Calculated properties

We ran PET-OMAD-S (machine-learned potential) on SnSi5Ge6 (P-4m2, No. 115) and found that its bulk modulus K is 70 GPa.

When LiBeAs (P4/nmm, No. 129) (uniaxial strain ε = -1% along [100]) is calculated with PET-OMat-S (machine-learned potential), the atomic volume is 14.4 Å³ per atom. Experimentally, unstrained LiBeAs (P4/nmm) has a volume of 14.57 Å³/atom (diffraction).

We ran DFT (PBEsol) on GeTeO4 (Cmmm, No. 65) and found that its average electron effective mass is 0.85 mₑ.

We ran GFN1-xTB (tight binding) on rock-salt InN (Fm-3m) (at 3 GPa) and found that its bulk modulus K is 140 GPa. Experiment gives InN (rock-salt, Fm-3m) a bulk modulus of 163 GPa (high-pressure phase, zero-pressure value, energy-dispersive XRD).

When a two-dimensional crystal of SnPtS4 (isotropic in-plane strain of +2%) is calculated with PET-OMat-S+D3(BJ) (machine-learned potential), the strain energy Es is 8.973 meV/atom and the mean normal membrane stress (tension positive) is 1.857 N/m.

When CdZn5S5Se (P3m1, No. 156) (+0.8% (10-10) biaxial strain) is calculated with DFT (PBE), the strain energy Es is 0.881 meV/atom and the mean biaxial stress (tension positive) is 0.908 GPa.

We ran r2SCAN meta-GGA on InH2F (P4/mmm, No. 123) ([001] axis strained by +1.5%, remaining dimensions unchanged) and found that its mean distance to the closest neighbouring atom is 1.952 Å, its distance from hydrogen to the closest atom in its first coordination shell is 1.877 Å and its longest H bond length in the first coordination shell is 1.877 Å.

When TaNbCN (Amm2, No. 38) (Amm2 symmetry before relaxation) is calculated with PET-OMAD-S (machine-learned potential), the atomic volume is 10.8 Å³ per atom.

We ran SevenNet-l3i5 (machine-learned potential) on Cd5PbSe6 (P-3m1, No. 164) and found that its atomic volume is 24.7 Å³ per atom.

When NbWTe4 (P-6m2, No. 187) (+1% (0001) biaxial strain) is calculated with rev-vdW-DF2, the atomic volume is 26.3 Å³ per atom.

When MgB2TiO6 (R-3, No. 148) is calculated with DFT (PBEsol) (remark: doubtful), the average electron effective mass is 4.06 mₑ.

We ran DFT (PBEsol) on InGaAlP3 (P3m1) (-2% biaxial strain in the (0001) plane) and found that its atomic volume is 21.3 Å³ per atom.

We ran WC on Mn2NiCo (Pmm2, No. 25) and found that its net spin moment is 0.00 μ_B/atom.

We ran GLLB-SC on a two-dimensional crystal of indium monotelluride (InTe) and found that its harmonic average of the effective mass of holes over crystal directions is 0.845 mₑ.

When Mg2CdSn5O8 (Pm, No. 6) (P = 6 GPa) is calculated with HSEsol, the calculated direct gap Eg,dir is 1.428 eV.

When MgCl2 (P63/mmc) is calculated with PET-OMat-S (machine-learned potential), the G_VRH is 11.16 GPa and the isotropic Young's modulus in the Voigt–Reuss–Hill (VRH) scheme is 30.28 GPa.